ferroelectric LiTaO3 in R3c by DD-RSH-CAM => theoretical largest Eg near the Fermi energy 6.191 eV, theoretical highest occupied to lowest unoccupied eigenvalue gap 6.191 eV; vs lab value: band gap = 4.8 eV (powder, UV-vis diffuse reflectance)
GaCd2CuS4 in Cm, monoclinic, neutral Cd on the Ga site (CdGa), calculated in a cell of 32 atoms by r2SCAN => avg. 1NN radial relaxation around the defect (+ outward, − inward) 0.181 angstrom, max. displacement of host atoms 0.226 angstrom
CuPd3 in P63/mmc, hexagonal, (10-10)-oriented surface, 9.3 Å thick film by LDA => specific surface energy 1.89 J/m2
Al2Ca3O6 in I4/mmm, tetragonal by PBEsol => bulk modulus B0 144 GPa
ordered Ba0.75Ca0.25ZnSn in C2/m, monoclinic by r2SCAN (remark: doubtful: it includes the strain energy of another functional's geometry) => alloy formation enthalpy from the P63/mmc parent compounds BaZnSn and CaZnSn 14.26 meV per atom
HfTiPd4Al2 in P-6m2, (11-20) surface, 4.2 Å film by r2SCAN => average distance from each atom to its closest neighbor 2.548 angstrom, separation of the film's two opposite outermost atomic planes 2.238 angstrom, shortest interatomic distance d_min 2.513 angstrom
akimotoite (MgSiO3), substitutional Re on the Si site (ReSi), on 1 of 8 sublattice sites by optB86b-vdW (remark: doubtful: it includes the strain energy of another functional's geometry) => substitution energy E_sub 6.04 eV
MoOI3Cl in Cm, monoclinic by r²SCAN+rVV10 => formation energy from the elements -0.99 eV per atom
SnV3O8 in P2, monoclinic, substitutional Bi on the vanadium site (Bi_V) (site 2 of 3), on 1 of 6 sublattice sites by HSE06 (remark: doubtful: it includes the strain energy of another functional's geometry) => substitution energy E_sub 5.02 eV
Mg2Cd2Zn3O7 in R3m, neutral Mg vacancy (site 1 of 2), 42-atom cell by DD-RSH-CAM (remark: doubtful) => theoretical largest Eg near the Fermi energy 1.002 eV
PdPtBa4Br2 in P2/m, monoclinic, neutral Pt monovacancy (VPt), calculated in a cell of 32 atoms by HSE06 => DOS within ~0.4 eV of EF 0.497 states/eV per atom
PdSr2 in I4/mcm, tetragonal, (101)-oriented surface, 7.6 Å thick film by HSE06 (remark: doubtful: the cell's symmetry or starting geometry may have kept it from a lower structure) => electron work function 2.69 eV